r2SCAN+rVV10 predicts that ScOF (scandium oxide fluoride) [Pbca] has a volume of 11 Å³ per atom. Measurements on ScOF (P21/c) find a volume of 11.46 Å³/atom (diffraction).
DFT-r2SCAN gives GaYSe$_2$ [R$\bar{3}$m] a volume of 27 Å³ per atom.